Calculated properties

Calculations on orthorhombic Li3Mg2O6Ta [Fddd] with r2SCAN meta-GGA yield a cell volume per atom of 9 A^3/atom.

With r2SCAN meta-GGA, we obtain for monoclinic Ba3BiGe3KO14Zn2 [P21] a cell volume per atom of 17 A^3/atom.

Calculations on rhombohedral HfO3Pb [R-3c] with r2SCAN meta-GGA yield a cell volume per atom of 14 A^3/atom. When HfO3Pb (Pbam) is measured, the volume is 14.10 Å³/atom (100 K, diffraction).

Calculations on tetragonal CdInRhZr7 [P4/mmm] with GGA-PBEsol yield a cell volume per atom of 20 A^3/atom.

Calculations on Ra2CeO4 [I4/mmm] with r2SCAN meta-GGA yield a cell volume per atom of 20 A^3/atom.

Calculations on SeS [R-3] with r2SCAN meta-GGA yield a cell volume per atom of 29 A^3/atom.

With r²SCAN+U, we obtain for monoclinic BiFeO4 [P2/c] a cell volume per atom of 12 A^3/atom.

Calculations on cubic O12Ra3Ta4 [Im-3m] with r2SCAN meta-GGA yield a cell volume per atom of 14 A^3/atom.

With r²SCAN+rVV10, we obtain for orthorhombic I2P4S3 [Pnma] a cell volume per atom of 28 A^3/atom. Measurements on I2P4S3 (Pnma) find a volume of 28.40 Å³/atom (diffraction).

With r2SCAN meta-GGA, we obtain for monoclinic Al3Be2Cu5Y2 [C2/m] a cell volume per atom of 15 A^3/atom.

With r2SCAN meta-GGA, we obtain for monoclinic KO5Tl3U [Cm] a cell volume per atom of 20 A^3/atom.

Calculations on tetragonal CrNbO [P4/nmm] with r2SCAN meta-GGA yield a cell volume per atom of 12 A^3/atom.

Calculations on tetragonal Co3Zn2 [P41212] with r2SCAN meta-GGA yield a cell volume per atom of 12 A^3/atom.

Calculations on AcCuSe2 [P21/c] with r2SCAN meta-GGA yield a cell volume per atom of 25 A^3/atom.

Calculations on orthorhombic Bi3C2Hf4Tl [Amm2] with r2SCAN meta-GGA yield a cell volume per atom of 22 A^3/atom.

With r2SCAN meta-GGA, we obtain for rhombohedral Al2SSeSrTe2 [R3m] a cell volume per atom of 31 A^3/atom.

Calculations on BaSnN2 [R-3m] with r²SCAN+rVV10 yield a cell volume per atom of 16 A^3/atom.

Calculations on tetragonal RuSi [P4/nmm] with r²SCAN+rVV10 yield a cell volume per atom of 13 A^3/atom.

Calculations on tetragonal AsP3Rh7 [P4/nmm] with r2SCAN meta-GGA yield a cell volume per atom of 15 A^3/atom.

With HSE06 hybrid DFT, we obtain for monoclinic Cu2O7ThTi2 [C2/m] a cell volume per atom of 12 A^3/atom.

Calculations on monoclinic MoNi [P21/m] with r2SCAN meta-GGA yield a cell volume per atom of 13 A^3/atom.

With r2SCAN meta-GGA, we obtain for cubic AlCs2F6In [Fm-3m] a cell volume per atom of 18 A^3/atom.

Calculations on orthorhombic In2S3 [Cmc21] with r²SCAN+rVV10 yield a cell volume per atom of 24 A^3/atom. In the lab, In2S3 (R-3c) shows a volume of 21.83 Å³/atom (diffraction).

Calculations on orthorhombic GeK2Mg [Cmcm] with r2SCAN meta-GGA yield a cell volume per atom of 35 A^3/atom.

Calculations on cubic Cu6O8Pb [Fm-3m] with r²SCAN+U yield a cell volume per atom of 13 A^3/atom.

Calculations on orthorhombic AgAlS6Te2Zn6 [Pmn21] with r2SCAN meta-GGA yield a cell volume per atom of 22 A^3/atom.

Calculations on triclinic Bi12IO28RhTa2 [P1] with HSE06 hybrid DFT yield a cell volume per atom of 15 A^3/atom.

With r2SCAN meta-GGA, we obtain for orthorhombic AsCuSc2 [Pmmn] a cell volume per atom of 19 A^3/atom.

Calculations on monoclinic GeSi7Zr8 [Cm] with r2SCAN meta-GGA yield a cell volume per atom of 18 A^3/atom.

Calculations on rhombohedral HgS4W2 [R32] with r²SCAN+rVV10 yield a cell volume per atom of 20 A^3/atom.

With r2SCAN meta-GGA, we obtain for rhombohedral B3InSc2 [R-3m] a cell volume per atom of 14 A^3/atom.

Calculations on tetragonal InMo8Na [P4/nmm] with r²SCAN+rVV10 yield a cell volume per atom of 17 A^3/atom.